Simulation summary

- FeSbAs [Pmn2₁, No. 31], (001) plane strained biaxially by +1%: DFT (LDA) (remark: without LO-TO splitting) maximum zone-center phonon frequency (no LO-TO splitting) 312 1/cm
- CdCl2-type NiCl₂, (0001)-plane biaxial strain: -4.5%, cell clamped out of plane: DFT (LDA) (remark: without LO-TO splitting) maximum zone-center phonon frequency (no LO-TO splitting) 301 1/cm
- Ba₂TiTaO₆ [P4/mmm, No. 123], shear strain of +1.12% between the [100] and [001] directions: SevenNet-0 (machine-learned potential) (remark: without LO-TO splitting) maximum zone-center phonon frequency (no LO-TO splitting) 473 1/cm
- TaSiC₂ [P4̄m2, No. 115]: MACE-MPA-0 (machine-learned potential) (remark: without LO-TO splitting) maximum zone-center phonon frequency (no LO-TO splitting) 564 1/cm
- Ga₂PAs [P4̄m2, No. 115], (100) plane strained biaxially by -0.5%: DFT-r2SCAN (remark: without LO-TO splitting) maximum zone-center phonon frequency (no LO-TO splitting) 369 1/cm
- ZrTiN2 [P-6m2]: PET-OMAD-S (machine-learned potential) (remark: without LO-TO splitting) maximum zone-center phonon frequency (no LO-TO splitting) 672 1/cm
- Cd₃ZnSe₂Te₂ [P3m1, No. 156]: Stillinger-Weber (force field) (remark: without LO-TO splitting) maximum zone-center phonon frequency (no LO-TO splitting) 270 1/cm
- MgZnNI [R3m, No. 160]: PET-OMat-S (machine-learned potential) (remark: without LO-TO splitting) maximum zone-center phonon frequency (no LO-TO splitting) 322 1/cm
- CdAl₂SnO₆ [P3̄m1, No. 164], (0001) plane strained biaxially by +1.5%: rev-vdW-DF2 (remark: without LO-TO splitting) maximum zone-center phonon frequency (no LO-TO splitting) 826 1/cm
- rhombohedral Sb [R3̄m, No. 166], (0001) plane strained biaxially by -1%: DFT-PBE (remark: without LO-TO splitting) maximum zone-center phonon frequency (no LO-TO splitting) 148 1/cm; vs measured: unstrained Sb (R-3m): highest zone-centre phonon = 155.8 cm⁻¹ (single crystal, 7 K, femtosecond pump-probe reflectivity)
- InSe, sheet, +3% biaxial strain in its plane: PBE+D3(BJ) (remark: without LO-TO splitting) maximum zone-center phonon frequency (no LO-TO splitting) 214 1/cm
- CuFeP₂O₇ [C2, No. 5]: MACE-MPA-0 (machine-learned potential) (remark: without LO-TO splitting) maximum zone-center phonon frequency (no LO-TO splitting) 1048 1/cm